Q: What does optB86b-vdW give for B2 AuLi?
A: The calculated band gap is 0.00 eV.

Task: estimate the GW (G0W0@PBE) result for cassiterite (SnO2) (under uniaxial strain of +3% in the [001] direction).
Answer: calculated band gap 2.09 eV
Measurements on unstrained SnO2 (P42/mnm) find a band gap of 3.5 eV (approximate).

Task: estimate the DFT (LDA) result for TiCo6Ge6 (P6/mmm) (+2% biaxial strain in the (11-20) plane, other dimensions held).
Answer: calculated band gap 0.00 eV

Task: estimate the DFT (LDA) result for stishovite (SiO2) (P42/mnm).
Answer: calculated band gap 5.67 eV
When it is measured, the optical gap is 8.75 eV (single crystal, 290 K, optical absorption threshold).

Q: What does PBE0@PBE give for strontium zirconium tin oxide (Sr2ZrSnO6) (Fm-3m)?
A: The calculated band gap is 6.64 eV.

Q: What does DFT-PBE give for titanium niobium silicide (TiNbSi2) (Immm)?
A: The calculated band gap is 0.00 eV.

Q: What does HSE06@PBE give for B2CS (R3m) (at a pressure of 1.5 GPa)?
A: The calculated band gap is 1.85 eV.

Task: estimate the DFT-PBE result for PtAg2NiSi4 (Pm) (on the lattice of PtPd2NiSi4).
Answer: calculated band gap 0.00 eV

Task: estimate the HSE06@PBE result for Pb2HgB2O6 (R-3m).
Answer: calculated band gap 3.06 eV

Task: estimate the DFT-HSE06 result for CuGaSeTe (I4mm).
Answer: calculated band gap 0.00 eV
Experimentally, CuGaSeTe (I-42d) has a band gap of 1.5 eV (film, optical transmittance and reflectance).

Q: What does HSE06@PBE give for Ge3Si3N8 (Pm) ((010) plane strained biaxially by +2%, remaining dimensions unchanged)?
A: The calculated band gap is 4.35 eV.

Task: estimate the revPBE result for KVSO6 (P212121) (+5.4% shear strain between [100] and [010]).
Answer: calculated band gap 1.78 eV